DFT results

Compound & Space group & Functional & V/N [Å^3/atom] & experimental value \\
\hline
tetragonal Co1 Mn2 N1 Zn1 & P4/mmm & r2SCAN & 11.7 & - \\
Tl2CrPaS4 & P2/m & r2SCAN & 24.5 & - \\
BaIrCuGa & R3m & r2SCAN & 22.9 & - \\
orthorhombic Au4 Ga4 Sr3 & Immm & r2SCAN & 23.7 & - \\
orthorhombic B1 Mn1 Ta1 & Pmma & r2SCAN & 11.0 & - \\
Pd6SnSb2 & P-62m & r2SCAN & 17.2 & - \\
C5H7N3O2S & P21/c & r2SCAN+rVV10 & 9.9 & volume = 10.78 Å³/atom (293 K, diffraction) \\
orthorhombic Ca1 Cu5 P2 & Immm & r2SCAN & 14.2 & - \\
NaCo2InF8 & Cmmm & r2SCAN+U & 12.8 & - \\
tetragonal Al2 Ca2 In1 Pd5 & P4/mbm & r2SCAN & 18.2 & - \\
orthorhombic Al1 Ca2 Zn5 & Cmcm & r2SCAN & 19.8 & - \\
tetragonal Cr1 In3 Pt12 & P4/mmm & r2SCAN & 15.8 & - \\